Within revTPSS, CaCdSn2 in P4/mmm (+2.4% biaxial strain in the (001) plane) is found to have a volume of 25.6 Å³ per atom.

orthorhombic perovskite CaTiO3 (under biaxial strain of +1% in the (001) plane) was studied in rigid-ion Morse (force field), where its volume equals 11.4 Å³ per atom. As measured, unstrained CaTiO3 (Pnma) has a volume of 11.18 Å³/atom (diffraction).

Within PET-OMat-S (machine-learned potential), monoclinic WNbCN in Pm is found to have a volume of 11.7 Å³ per atom.

Within GGA-PBEsol, hexagonal MoB2 in P6_3/mmc is found to have a volume of 9.0 Å³ per atom. Experimentally, MoB2 (P6/mmm) has a volume of 8.36 Å³/atom (diffraction).

Within revPBE+D3(BJ), trigonal GaAl2As3 in P3m1 (under biaxial strain of +1% in the (0001) plane) is found to have a volume of 22.8 Å³ per atom.

Within RPBE, Ta3VN4O4 in Cm (-3% uniaxial strain along [010]) is found to have a volume of 13.3 Å³ per atom.

hexagonal Sr2Ag2AsBi in P-6m2 was studied in GGA-PBEsol, where its volume equals 26.6 Å³ per atom.

Within GGA-PBE, orthorhombic NbW2MoO8 in Cmmm is found to have a volume of 11.5 Å³ per atom.

rocksalt LuS was studied in r2SCAN+D4, where its volume equals 19.0 Å³ per atom. When it is measured, the volume is 19.12 Å³/atom (diffraction).

Within GGA-PBE, hexagonal ordered W0.5Mo0.5Co3 in P-6m2 (at a pressure of 20 GPa) is found to have a volume of 10.8 Å³ per atom.

rhombohedral InB3P4 in R3m (at a pressure of 3 GPa) was studied in PET-OMat-S (machine-learned potential), where its volume equals 14.3 Å³ per atom.

monoclinic Ga2Al2PSb3 in Pm (under biaxial strain of +1.5% in the (001) plane) was studied in PBE+D3, where its volume equals 27.9 Å³ per atom.

cubic YH3 in Fm-3m was studied in PET-OMat-S (machine-learned potential), where its volume equals 8.6 Å³ per atom. When YH3 (P-3c1) is measured, the volume is 9.57 Å³/atom (diffraction).

trigonal InGa2Al3N6 in P31m was studied in r2SCAN+D3(BJ), where its volume equals 11.4 Å³ per atom.

Within GFN1-xTB (tight binding), hexagonal ordered Si0.5Sn0.5 in P6_3mc is found to have a volume of 27.5 Å³ per atom.

Within DFT-LDA, rhombohedral Al4C2Ge in R3m (at a pressure of 4 GPa) is found to have a volume of 13.3 Å³ per atom.